WO3 (tungsten trioxide) (P2_1/c); DFT-HSE06; calculated minimum direct band gap: 3.11 eV; vs experiment: WO3 (monoclinic, P21/c): band gap = 2.8 eV
Cd3Zn13O2S14 (P-4m2); DFT-HSE06; calculated minimum direct band gap: 1.45 eV; calculated Eg (with SOC): 1.43 eV
V2SiO4 (Pmma); DFT-HSE06; calculated minimum direct band gap: 2.43 eV
monoclinic HfO2 (P21/c); DFT-HSE06; calculated minimum direct band gap: 5.77 eV; calculated Eg (with SOC): 5.69 eV; vs experiment: smallest direct gap = 5.61 eV (monoclinic, powder, 300 K, diffuse reflectance), band gap = 5.8 eV (monoclinic)
Na2FeAlO4 (P41); r2SCANh; calculated minimum direct band gap: 4.37 eV; mass per unit volume: 3.06 g cm⁻³; ΔE vs. competing phases: 14 meV atom⁻¹
BaCdPF (P4/nmm); DFT-HSE06; calculated minimum direct band gap: 1.86 eV; calculated Eg (with SOC): 1.83 eV
LiPaN2 (P2/m); DFT-HSE06; calculated minimum direct band gap: 3.16 eV
Zr9O10 (C2); DFT-HSE06; calculated minimum direct band gap: 0.78 eV
BeAl2O4 (beryllium aluminate) (Pnma); DFT-HSE06; calculated minimum direct band gap: 8.33 eV; vs experiment: band gap = 9.0 eV (chrysoberyl, single crystal)
HfOS (P213); r2SCAN+rVV10; calculated minimum direct band gap: 3.98 eV
Na2HfMn2As2O2 (I4/mmm); DFT-r2SCAN; calculated minimum direct band gap: 1.27 eV
Ca2HfSnO6 (P2_1/c); DFT-HSE06; calculated minimum direct band gap: 6.20 eV; calculated Eg (with SOC): 6.10 eV
Na2AlSi3ON5 (P2_1); DFT-HSE06; calculated minimum direct band gap: 5.26 eV
diamond (carbon); DFT-HSE06; calculated minimum direct band gap: 6.99 eV; vs experiment: smallest direct gap = 7.4 eV (diamond, single crystal, 300 K, type IIa, optical)
BaThN2 (P63/mmc); DFT-HSE06; calculated minimum direct band gap: 1.50 eV
Rb4Ge9 (I4mm); DFT-HSE06; calculated minimum direct band gap: 1.77 eV
tetragonal strontium titanate (I4/mcm); DFT-PBEsol; calculated minimum direct band gap: 1.97 eV; vs experiment: band gap = 3.26 eV (perovskite, single crystal, 3 K, optical absorption)
BiInHf2O8 (P2); DFT-r2SCAN; calculated minimum direct band gap: 2.02 eV
MgVO2 (Fd-3m); DFT-HSE06; calculated minimum direct band gap: 3.12 eV
Al2WO6 (P42/mnm); DFT-HSE06; calculated minimum direct band gap: 3.05 eV